DFT results

At the AM05 level, hexagonal HoMnO3 (space group P6_3cm, hexagonal) shows an isotropic shear modulus of 75.5 GPa, an isotropic Young's modulus of 197 GPa, an isotropic Poisson's ratio of 0.302, an elastic constant C11 of 226 GPa, an elastic constant C12 of 108 GPa and an elastic constant C13 of 130 GPa. According to r²SCAN+D3, chalcopyrite CuGaTe2 has an isotropic shear modulus of 28.6 GPa, an isotropic Young's modulus of 73.7 GPa, an isotropic Poisson's ratio of 0.287, an elastic constant C11 of 82.1 GPa, an elastic constant C12 of 45.3 GPa and an elastic constant C13 of 45.4 GPa. In the lab, it shows a Young's modulus of 60.4 GPa (chalcopyrite, ultrasound). At the PBE level, CuSiO3·H2O dioptase shows an isotropic shear modulus of 38.8 GPa, an isotropic Young's modulus of 101 GPa, an isotropic Poisson's ratio of 0.307, an elastic constant C11 of 141 GPa, an elastic constant C12 of 64.7 GPa and an elastic constant C13 of 56.1 GPa. At the r²SCAN+rVV10 level, chalcopyrite CuGaS2 (space group I-42d) shows an isotropic shear modulus of 39.1 GPa, an isotropic Young's modulus of 102 GPa, an isotropic Poisson's ratio of 0.309, an elastic constant C11 of 121 GPa, an elastic constant C12 of 72.5 GPa and an elastic constant C13 of 74.0 GPa. According to r2SCAN, β-LiGaO2 has an isotropic shear modulus of 50.2 GPa, an isotropic Poisson's ratio of 0.282, an elastic constant C11 of 184 GPa, an elastic constant C12 of 78.1 GPa, an elastic constant C13 of 57.5 GPa and an elastic constant C33 of 165 GPa. According to HSEsol, strontianite (SrCO3) has an isotropic shear modulus of 33.8 GPa, an isotropic Young's modulus of 86.5 GPa, an isotropic Poisson's ratio of 0.282, an elastic constant C11 of 78.0 GPa, an elastic constant C12 of 34.9 GPa and an elastic constant C13 of 45.3 GPa. In experiments on it, the shear modulus is 31 GPa (Brillouin scattering). According to vdW-DF2, alpha-Zr (space group P6_3/mmc, hexagonal) has an isotropic shear modulus of 33.0 GPa, an isotropic Young's modulus of 88.2 GPa, an isotropic Poisson's ratio of 0.336, an elastic constant C11 of 137 GPa, an elastic constant C12 of 62.6 GPa and an elastic constant C13 of 63.3 GPa. In experiments on Zr (P63/mmc), the shear modulus is 36.3 GPa (sound velocities), the Young's modulus is 96.5 GPa (tempered at 650 F), the Poisson's ratio is 0.34 (polycrystal, crystal bar), the C11 is 143.68 GPa (α (hcp), single crystal, 298 K, adiabatic), the C12 is 72.8 GPa (hcp, single crystal, 298 K) and the C13 is 65.3 GPa (single crystal, ultrasonic). According to r2SCAN, BiCuOSe (space group P4/nmm, tetragonal) has an isotropic shear modulus of 33.2 GPa, an isotropic Young's modulus of 88.4 GPa, an isotropic Poisson's ratio of 0.329, an elastic constant C11 of 155 GPa, an elastic constant C12 of 64.7 GPa and an elastic constant C13 of 61.2 GPa. In experiments on BiCuOSe (P4/nmm), the Young's modulus is 76.5 GPa (298 K) and the Poisson's ratio is 0.25. According to MS2, rock salt SrO has an isotropic shear modulus of 60.9 GPa, an isotropic Young's modulus of 150 GPa, an isotropic Poisson's ratio of 0.233, an elastic constant C11 of 186 GPa, an elastic constant C12 of 47.6 GPa and an elastic constant C13 of 47.6 GPa. Experimentally, it has a shear modulus of 58.1 GPa (298 K), a Young's modulus of 143 GPa (cubic, 293 K, polycrystal average from single-crystal data), a Poisson's ratio of 0.235 (isotropic average of measured elastic constants), a C11 of 160.1 GPa (cubic, single crystal, 300 K) and a C12 of 46 GPa (rocksalt). At the SCAN level, Cr2GeC MAX phase shows an isotropic shear modulus of 90.3 GPa, an isotropic Young's modulus of 221 GPa, an isotropic Poisson's ratio of 0.226, an elastic constant C11 of 264 GPa, an elastic constant C12 of 105 GPa and an elastic constant C13 of 64.4 GPa. Experimentally, it has a shear modulus of 80 GPa (ultrasound), a Young's modulus of 200 GPa (polycrystal) and a Poisson's ratio of 0.29 (211 MAX phase). According to HSEsol, matlockite-type PbBrF has an isotropic shear modulus of 19.6 GPa, an isotropic Young's modulus of 51.4 GPa, an isotropic Poisson's ratio of 0.312, an elastic constant C11 of 83.2 GPa, an elastic constant C12 of 43.5 GPa and an elastic constant C13 of 37.1 GPa. At the vdW-DF3-opt2 level, GdAl2 (space group Fd-3m) shows an isotropic shear modulus of 61.4 GPa, an isotropic Young's modulus of 146 GPa, an isotropic Poisson's ratio of 0.188, an elastic constant C11 of 166 GPa, an elastic constant C12 of 33.8 GPa and an elastic constant C13 of 33.8 GPa. Experiment gives it a C11 of 169.3 GPa (4 K, measured elastic constants) and a C12 of 34.92 GPa (4 K, measured elastic constants). According to PBE+D3, CsTi3Bi5 (space group P6/mmm) has an isotropic shear modulus of 18.6 GPa, an isotropic Young's modulus of 46.9 GPa, an isotropic Poisson's ratio of 0.260, an elastic constant C11 of 92.2 GPa, an elastic constant C12 of 39.9 GPa and an elastic constant C13 of 15.6 GPa. At the vdW-DF2 level, La3S4 (space group I-43d) shows an isotropic shear modulus of 15.3 GPa, an isotropic Young's modulus of 42.5 GPa, an isotropic Poisson's ratio of 0.387, an elastic constant C11 of 79.4 GPa, an elastic constant C12 of 54.4 GPa and an elastic constant C13 of 54.4 GPa. At the r²SCAN+D3 level, W (space group Im-3m, cubic) shows an isotropic shear modulus of 167 GPa, an isotropic Young's modulus of 429 GPa, an isotropic Poisson's ratio of 0.283, an elastic constant C11 of 570 GPa, an elastic constant C12 of 208 GPa and an elastic constant C13 of 208 GPa. Experimentally, it has a shear modulus of 161 GPa (bcc), a Young's modulus of 407 GPa (bcc, 293 K), a Poisson's ratio of 0.28 (bulk), a C11 of 523 GPa (cubic, single crystal, 298 K, adiabatic) and a C12 of 199 GPa (single crystal, 298 K). According to PBE0, gamma-CuI (space group F-43m) has an isotropic shear modulus of 14.6 GPa, an isotropic Young's modulus of 38.7 GPa, an isotropic Poisson's ratio of 0.327, an elastic constant C11 of 48.6 GPa, an elastic constant C12 of 31.6 GPa and an elastic constant C13 of 31.6 GPa. Measurements on it find a C11 of 45.1 GPa (sphalerite) and a C12 of 30.7 GPa (sphalerite). According to revPBE+D3, rhodochrosite (MnCO3) (remark: D3 may have made this false) has an isotropic shear modulus of 43.5 GPa, an isotropic Young's modulus of 114 GPa, an isotropic Poisson's ratio of 0.309, an elastic constant C11 of 198 GPa, an elastic constant C12 of 84.5 GPa and an elastic constant C13 of 65.1 GPa. As measured, MnCO3 (R-3c) has a C11 of 224 GPa (Brillouin scattering), a C12 of 93 GPa (Brillouin scattering) and a C13 of 76 GPa (Brillouin scattering). According to BEEF-vdW, cyanospinel K2Zn(CN)4 has an isotropic shear modulus of 4.15 GPa, an isotropic Young's modulus of 11.6 GPa, an isotropic Poisson's ratio of 0.393, an elastic constant C11 of 25.1 GPa, an elastic constant C12 of 14.4 GPa and an elastic constant C13 of 14.4 GPa. At the optB86b-vdW level, Cr3C2 (space group Pnma) shows an isotropic shear modulus of 175 GPa, an isotropic Young's modulus of 447 GPa, an isotropic Poisson's ratio of 0.276, an elastic constant C11 of 500 GPa, an elastic constant C12 of 229 GPa and an elastic constant C13 of 243 GPa. As measured, it has a shear modulus of 182 GPa (polycrystal, ultrasonic interferometry), a Young's modulus of 385 GPa (orthorhombic) and a Poisson's ratio of 0.26 (polycrystal, ultrasonic interferometry). According to vdW-DF-cx, inverse spinel Fe2TiO4 (space group Imma, orthorhombic) has an isotropic shear modulus of 43.0 GPa, an isotropic Young's modulus of 119 GPa and an isotropic Poisson's ratio of 0.385. According to r2SCAN, calcite-type CdCO3 has an isotropic shear modulus of 35.9 GPa, an isotropic Young's modulus of 96.9 GPa, an isotropic Poisson's ratio of 0.348, an elastic constant C11 of 193 GPa, an elastic constant C12 of 100 GPa and an elastic constant C13 of 81.3 GPa. According to r²SCAN+rVV10, sphalerite (ZnS) has an isotropic shear modulus of 35.3 GPa, an isotropic Young's modulus of 92.6 GPa, an isotropic Poisson's ratio of 0.310, an elastic constant C11 of 110 GPa, an elastic constant C12 of 67.3 GPa and an elastic constant C13 of 67.3 GPa. In experiments on ZnS (F-43m), the shear modulus is 33 GPa (cubic, polycrystal, 293 K, isotropic average from single-crystal data), the Young's modulus is 87.6 GPa, the Poisson's ratio is 0.32 (polycrystal, 293 K, multispectral grade), the C11 is 107 GPa (cubic) and the C12 is 65.3 GPa (single crystal, 300 K). At the HSEsol level, cubic perovskite KMnF3 shows an isotropic shear modulus of 32.0 GPa, an isotropic Young's modulus of 83.8 GPa, an isotropic Poisson's ratio of 0.307, an elastic constant C11 of 132 GPa, an elastic constant C12 of 42.5 GPa and an elastic constant C13 of 42.5 GPa. When it is measured, the shear modulus is 30.96 GPa (cubic perovskite, 298 K, Hill average of single-crystal elastic constants, ultrasonic pulse), the Poisson's ratio is 0.294 (perovskite, single crystal, 298 K, Hill average of single-crystal constants, ultrasonic pulse), the C11 is 114.6 GPa (cubic, single crystal, Brillouin scattering) and the C12 is 40.5 GPa (cubic, single crystal, Brillouin scattering). According to optB88-vdW, mullite-type Bi2Ga4O9 has an isotropic shear modulus of 51.0 GPa, an isotropic Young's modulus of 129 GPa, an isotropic Poisson's ratio of 0.267, an elastic constant C11 of 123 GPa, an elastic constant C12 of 70.0 GPa and an elastic constant C13 of 54.8 GPa.